With vdW-DF2, we obtain for Ir2TiGe in Fm-3m, no. 225 (remark: without LO-TO splitting) an ω_max(Γ) of 165 cm-1.
Calculations on In4Rh2YLa in C2/m, no. 12 with PBEsol yield a density of states N(E) averaged over approximately EF ± 0.4 eV of 0.510 states/eV per atom.
Calculations on SiC in Imm2, no. 44 with rev-vdW-DF2 yield a volume of 13.5 Å³/atom. Experimentally, SiC (R3m) has a volume of 10.33 Å³/atom (diffraction).
Calculations on Fe2NbBa3S9 in P-3m1, no. 164 (at 2 GPa) with OFR2 yield a total magnetic moment per atom of 0.51 μB per atom.
Calculations on SnCr2NiO6 in R3, no. 146 (+0.75% biaxial strain in the (11-20) plane) with PBEsol+DMFT yield a largest screened d-shell local moment in the paramagnetic phase of 2.936 Bohr magnetons and a maximum instantaneous local moment of a d shell of 3.069 Bohr magnetons.
With PBE+U, we obtain for Pd20Gd3P6 in Fm-3m, no. 225 a volume of 16.1 Å³/atom.
With r2SCAN, we obtain for Al3CoTi2 in R-3m, no. 166 an enthalpy of formation of -0.45 eV per atom.
Calculations on C7H11NO4 in P21 (at 1 GPa) with LDA (remark: doubtful) yield an electron effective mass m* of 3.36 m0.
With PBEsol, we obtain for Bi4CsTe6 in C2/m, no. 12 (+2% biaxial strain in the (100) plane) an electron effective mass m* of 0.17 m0.
Calculations on IrLaSi in P213, no. 198 (at 2 GPa) with revTPSS yield a density of states N(E) averaged over approximately EF ± 0.4 eV of 0.397 states/eV per atom.
Calculations on ZnRh2Ca2 in Immm, no. 71 with r2SCAN yield a density of states N(E) averaged over approximately EF ± 0.2 eV of 0.503 states/eV per atom.
Calculations on orthorhombic inverse perovskite Ca3SiO in Pnma, no. 62 (at 4.5 GPa) with evGW0@r2SCAN yield a calculated lowest direct band-gap energy E_dir of 0.754 eV. Measurements on Ca3SiO (Pnma) at ambient pressure find a band gap of 0.87 eV (powder, diffuse reflectance).
With PBEsol, we obtain for FeCo7 in Fm-3m (+2% biaxial strain in the (001) plane, other dimensions held) a density of states N(E) averaged over approximately EF ± 0.2 eV of 1.083 states/eV per atom, a spin polarization near the Fermi level of -71.51 %, a largest on-site spin moment of 2.533 Bohr magnetons, a MAE (positive for easy axis) of 0.004 meV per atom, an E_MCA/V (easy axis positive) of 0.060 MJ/m³ and an orbital magnetic moment of the most magnetic element of 0.054 Bohr magnetons.
Calculations on CuNiLaSi2 in P4/nmm, no. 129 with PBEsol yield a volume of 16.1 Å³/atom.
Calculations on RhCuTi4 in P4/mmm, no. 123 with PBEsol yield an enthalpy of formation of -0.36 eV per atom.
Calculations on Mo5Al2 in R-3m, no. 166 with MS2 yield a volume of 15.4 Å³/atom.